Q: What does DFT (PBEsol) give for manganese metagermanate ilmenite (-1% biaxial strain in the (0001) plane)?
A: The largest on-site spin moment is 4.267 μB, the E_strained − E_unstrained is 2.401 meV/atom and the direction-averaged in-plane stress σ_ip (positive for tension) is -3.581 GPa.
In experiments on unstrained MnGeO3 (R-3), the ordered moment is 4.6 μB (for Mn, 4.2 K, time-of-flight neutron powder diffraction).

Q: What does HSE06 hybrid DFT give for Sn2MgO3 (Pmn21, #31) (+1% biaxial strain in the (001) plane)?
A: The photon energy at which the absorption coefficient reaches 10 μm⁻¹ is 2.444 eV, the reflectivity at 589 nm is 20.77 %, the refractive index at 589 nm is 2.674, the extinction coefficient k at 589 nm is 0.009, the refractive index at 193 nm is 1.694 and the extinction coefficient k at 193 nm is 0.870.